Computed values

PBE+D3(BJ) run on Mg3Zn2Se5 (space group I4/mmm) (remark: doubtful: it includes the strain energy of another functional's geometry) finished: formation energy = -0.93 eV/atom
PBEsol run on BaCdC2O6 (space group R-3m) finished: bulk modulus = 73 GPa
PBE run on MgSiN2 (space group R3m) finished: static dielectric constant = 9.6; vs measured: MgSiN2 (Pna21): static permittivity 9.5 (powder)
PET-OMAD-S (machine-learned potential) run on GeSi4C5 (space group P3m1), on the lattice of SnSi4C5 (remark: without LO-TO splitting) finished: highest zone-center phonon frequency = 824 cm-1
PBE run on Cd2SSe (space group P3m1), +2% uniaxial strain along [0001] finished: lowest optical phonon at the zone centre (negative if imaginary) = 37.95 cm⁻¹
LDA run on Mg3Cd4HgSe8 (space group Pm), +2% biaxial strain in the (010) plane, other dimensions held finished: mean distance to the nearest neighbour = 2.601 Å, shortest distance from Se to its first shell of neighbours = 2.580 Å, longest distance from Se to its first shell of neighbours = 2.658 Å
SevenNet-l3i5 (machine-learned potential) run on Au2AgIn (space group P3m1) finished: elastic constant C44 = 14.18 GPa, Poisson's ratio (Hill average) = 0.468
r2SCAN run on MgHfO3 (space group P4mm) (remark: doubtful) finished: hole mass (harmonic mean over directions) = 1.776 m_e